delafossite CuFeO2 [R-3m] | revTPSS | volume 11 Å³ per atom [expt.: volume = 11.41 Å³/atom (diffraction)]
marcasite-type RuSb2 [Pnnm] | r2SCANh | volume 21 Å³ per atom [expt.: volume = 21.05 Å³/atom (diffraction)]